Computed values

When Mo3Cs2O10 (C2/c) is calculated with r²SCAN, the cell volume per atom is 20 Å³ per atom.

When Sn3Mg6La2 (P-62m) is calculated with r²SCAN, the cell volume per atom is 26 Å³ per atom.

When CuKTe2 (P4/nmm) is calculated with r²SCAN, the cell volume per atom is 30 Å³ per atom.

We ran r²SCAN on Ga3SiCN3 (Pm) and found that its cell volume per atom is 11 Å³ per atom.

We ran r²SCAN on TiLaOSe2 (C2/m) and found that its cell volume per atom is 20 Å³ per atom.

We ran r²SCAN on rhombohedral perovskite CuLaO3 and found that its cell volume per atom is 11 Å³ per atom. Measurements on it find a volume of 11.54 Å³/atom (diffraction).

When In2Ge2O7 (C2/m) is calculated with HSE, the cell volume per atom is 13 Å³ per atom.

When AuRbS (Cmcm) is calculated with r2SCAN+rVV10, the cell volume per atom is 29 Å³ per atom. Measurements on it find a volume of 29.63 Å³/atom (diffraction).

We ran r²SCAN on ZnBa2F6 (Cmce) and found that its cell volume per atom is 15 Å³ per atom.

We ran r²SCAN on TaSiAs (P4/nmm) and found that its cell volume per atom is 16 Å³ per atom. In the lab, TaSiAs (P4/nmm) shows a volume of 16.03 Å³/atom (diffraction).

When Mg2Ge3O8 (P4_332) is calculated with r2SCAN+rVV10, the cell volume per atom is 11 Å³ per atom.

When Pt3LaSi (P4mm) is calculated with r²SCAN, the cell volume per atom is 19 Å³ per atom.

We ran r2SCAN+rVV10 on Pd2SeS (P-4) and found that its cell volume per atom is 18 Å³ per atom.

When GaMg2LiSe4 (I-42m) is calculated with r2SCAN+rVV10, the cell volume per atom is 25 Å³ per atom.

We ran r2SCANh on CuPt-ordered AlGaAs2 (R3m) and found that its cell volume per atom is 23 Å³ per atom.

When Ti5NbC3 (C2/m) is calculated with r²SCAN, the cell volume per atom is 13 Å³ per atom.